CaPt3O6 [No. 65] by HSE => calculated minimum direct band gap 1.11 eV
Ba2YBiO6 [No. 148] by HSE => calculated minimum direct band gap 3.80 eV
P4Se3S3 [Pmc21] by HSE => calculated minimum direct band gap 1.03 eV
CsSb2S4 [No. 2] by HSE => calculated minimum direct band gap 2.45 eV, calculated band gap including spin-orbit coupling 2.13 eV; vs experiment: band gap = 2.05 eV (experimental gap quoted from McCarthy and Kanatzidis)